Al3B7O12N2 (space group P3m1, trigonal) / DFT-r2SCAN / enthalpy of formation -2.55 eV per atom
GeBO3 (space group Cm, monoclinic) / DFT-r2SCAN / enthalpy of formation -2.00 eV per atom
HfZrO4 (space group Cmmm) / DFT-HSE06 / enthalpy of formation -3.58 eV per atom
SrMn(CO3)2 (space group R-3c, rhombohedral) / r2SCAN+U / enthalpy of formation -2.18 eV per atom
thallium bismuth zirconium sulfide (TlBiZr2S6) (space group P2_1/m, monoclinic), no spin / r2SCAN+rVV10 / enthalpy of formation -1.27 eV per atom
intermetallic Mn3NiCu2 (space group P4_2/mmc, tetragonal) / DFT-r2SCAN / enthalpy of formation -0.10 eV per atom
intermetallic Mg2CoPd (space group Fm-3m, cubic) / DFT-r2SCAN / enthalpy of formation -0.23 eV per atom
SrP2Se6 (space group P1, triclinic) / DFT-r2SCAN / enthalpy of formation -0.63 eV per atom
LaScSnO5 (space group P21/c) / r2SCAN+rVV10 / enthalpy of formation -3.17 eV per atom
rubidium dysprosium aluminum oxide (RbDy2AlO5) (space group R32, rhombohedral) / DFT-r2SCAN / enthalpy of formation -3.36 eV per atom
iron scandium tantalum sulfide (FeSc2TaS6) (space group I-4m2, tetragonal) / r2SCAN+rVV10 / enthalpy of formation -1.52 eV per atom
NiPt (space group Pm-3m) / DFT-PBEsol / enthalpy of formation 0.00 eV per atom [measured: NiPt (P4/mmm): formation enthalpy -0.096 eV/atom (298 K, calorimetry)]
K10MgSc8GeS20 (space group P2, monoclinic) / DFT-HSE06 / enthalpy of formation -1.75 eV per atom
tetragonal LaC2 (space group I4/mmm) / DFT-r2SCAN / enthalpy of formation -0.32 eV per atom [measured: formation enthalpy -17 kcal/mol, or -0.246 eV/atom (298 K)]
MnGaF3 (space group R3m) / DFT-HSE06 / enthalpy of formation -2.34 eV per atom
AuCr2SbO4 (space group R3) / r2SCAN+U+rVV10 / enthalpy of formation -1.77 eV per atom
Hg2ZnO3 (space group Pc) / r2SCAN+rVV10 / enthalpy of formation -0.83 eV per atom
titanium vanadium oxide (Ti2VO6) (space group P2_1, monoclinic) / r2SCAN+U / enthalpy of formation -3.01 eV per atom
Cu4CoSc2AlF24 (space group P2/m) / r2SCAN+U / enthalpy of formation -2.58 eV per atom
CuMgAlTe3 (space group P21) / r2SCAN+rVV10 / enthalpy of formation -0.58 eV per atom
hafnium vanadium manganese carbide (HfVMnC) (space group I4mm, tetragonal) / DFT-r2SCAN / enthalpy of formation -0.55 eV per atom
yttrium chromium zirconium oxide (YCr2ZrO6) (space group P2_1, monoclinic) / DFT-r2SCAN / enthalpy of formation -3.00 eV per atom
scandium boride (Sc2B) (space group P-3m1, trigonal) / DFT-r2SCAN / enthalpy of formation -0.06 eV per atom
FeGeF7 (space group P21/m) / r2SCAN+U+rVV10 / enthalpy of formation -2.58 eV per atom